formula	symmetry	system	theory	theoretical electronic band gap [eV]	lab value
stannite Cu2HgSnTe4	-	-	HISS	0.79	-
HfTe2	P63mc	-2% biaxial strain in the (0001) plane	rVV10	0.00	-
RuPt2AuAl2	No. 115	in the RuPt2CuAl2 lattice	PBEsol	0.00	-
PdSnF6	No. 148	-	r²SCAN	0.00	-
InAlP2	No. 59	-	BEEF-vdW	0.00	In0.5Al0.5P (zincblende random alloy, F-43m): smallest direct gap 2.6 eV (film, low-temperature optical absorption)
MgZnSe2	No. 122	-	evGW0@r²SCAN	3.66	-
PdMnO2	R-3m	on the lattice of PdCoO2	LAK	0.00	-
cubic ZnTe	-	[001], [110] shear strain component = +3%	r²SCAN	1.68	unstrained ZnTe (F-43m): band gap 2.2 eV (approximate)
BaNiGe	No. 129	-	PBEsol	0.00	-
CuSn	P2/m	-	HISS	0.00	-
Ga3AlN3Sb	No. 160	-	HSE06	0.00	-
IrGaS	Pmn21	-	MS2	0.70	-